- graphite (carbon) in P6$_3$/mmc: PBE+D3 V/N 9 Å3/atom; vs experiment: volume 8.82 Å³/atom (diffraction)
- Bi$_2$Fe$_4$O$_9$ in Pbam: r²SCAN+D3 (remark: D3 may have made this false) V/N 13 Å3/atom; vs experiment: volume 13.34 Å³/atom (diffraction)
- rock-salt manganese(II) oxide: revPBE+D3 (remark: D3 may have made this false) V/N 11 Å3/atom; vs experiment: volume 10.99 Å³/atom (diffraction)
- Ce3Ga3Ge2O10S3 in P-62c: r²SCAN V/N 16 Å3/atom
- half-Heusler LaPdBi: HSE06+D3 V/N 26 Å3/atom
- CuSe$_3$Br in Pmna: optB88-vdW V/N 26 Å3/atom; vs experiment: volume 24.80 Å³/atom (diffraction)
- HgTe (mercury telluride) in F$\bar{4}$3m: optB86b-vdW V/N 36 Å3/atom; vs experiment: volume 34.01 Å³/atom (diffraction)
- Cs2MgGe3Se8 in P212121: r²SCAN V/N 33 Å3/atom; vs experiment: volume 30.95 Å³/atom (293 K, diffraction)
- SrB$_4$O$_7$ (strontium tetraborate) in Pmn2$_1$: RPBE V/N 9 Å3/atom; vs experiment: volume 8.42 Å³/atom (diffraction)
- Ba$_2$BiFeS$_5$ in Pnma: PBE+U V/N 28 Å3/atom; vs experiment: volume 26.52 Å³/atom (293 K, diffraction)
- RbBO$_2$ (rubidium metaborate) in R$\bar{3}$c: r²SCAN0 V/N 16 Å3/atom; vs experiment: volume 16.12 Å³/atom (293 K, diffraction)
- rhombohedral LaAlO3 in R-3c: MS2 V/N 11 Å3/atom; vs experiment: volume 10.85 Å³/atom (diffraction)
- W5B21 in P63/m: MS2 V/N 8 Å3/atom
- rock-salt vanadium monoxide in Fm$\bar{3}$m: SCAN V/N 10 Å3/atom; vs experiment: volume 8.74 Å³/atom (diffraction)
- wurtzite zinc sulfide: r²SCAN0 V/N 20 Å3/atom; vs experiment: volume 19.81 Å³/atom (diffraction)
- γ'-molybdenum monocarbide in P6$_3$/mmc: PBEsol V/N 10 Å3/atom
- Cs$_2$ZnGe$_3$Se$_8$ in P2$_1$2$_1$2$_1$: PBEsol V/N 30 Å3/atom; vs experiment: volume 30.14 Å³/atom (293 K, diffraction)
- La$_3$LuSe$_6$ in Pnnm: revPBE V/N 28 Å3/atom; vs experiment: volume 26.68 Å³/atom (193 K, diffraction)
- InBr (indium(I) bromide) in Cmcm: PBE V/N 34 Å3/atom; vs experiment: volume 32.67 Å³/atom (diffraction)
- cotunnite (lead chloride): MACE-MPA-0 (a learned potential that was trained on PBE), at its own relaxed structure and not DFT's V/N 28 Å3/atom; vs experiment: volume 25.91 Å³/atom (diffraction)
- full-Heusler Mn$_2$VAl: revPBE V/N 12 Å3/atom
- Hg$_2$SO$_4$ (mercurous sulfate) in P2/c: HSE06 V/N 18 Å3/atom; vs experiment: volume 16.59 Å³/atom (295 K, diffraction)
- LaB$_4$ (lanthanum tetraboride) in P4/mbm: r²SCAN+rVV10 V/N 11 Å3/atom; vs experiment: volume 11.21 Å³/atom (diffraction)
- Li$_2$Pd$_3$B in P4$_3$32: r²SCAN+D4 V/N 13 Å3/atom; vs experiment: volume 12.83 Å³/atom (diffraction)
- 1T-zirconium diselenide in P$\bar{3}$m1: RPBE (remark: it relaxed far from the starting structure) V/N 35 Å3/atom
- A15 trichromium silicide: OFR2 V/N 11 Å3/atom; vs experiment: volume 11.81 Å³/atom (diffraction)
- Mg$_3$Sb$_2$ (magnesium antimonide) in P$\bar{3}$m1: r²SCANh V/N 26 Å3/atom; vs experiment: volume 26.18 Å³/atom (diffraction)
- GdScO3 in Pnma: LAK V/N 13 Å3/atom; vs experiment: volume 12.47 Å³/atom (diffraction)
- Cs2AgVS4 in Fddd: vdW-DF-cx V/N 30 Å3/atom; vs experiment: volume 30.87 Å³/atom (diffraction)
- CsSnI$_3$ (cesium tin iodide) in Pnma: revPBE+D3 (remark: it relaxed far from the starting structure) V/N 47 Å3/atom; vs experiment: volume 43.59 Å³/atom (300 K, diffraction)
- BaLa2In2S7 in Pbam: vdW-DF2 V/N 27 Å3/atom
- CoS$_2$ (cobalt disulfide) in Pa$\bar{3}$: PET-OMATPES (a learned potential that was trained on r²SCAN), at its own relaxed structure and not DFT's V/N 14 Å3/atom; vs experiment: volume 14.16 Å³/atom (295 K, diffraction)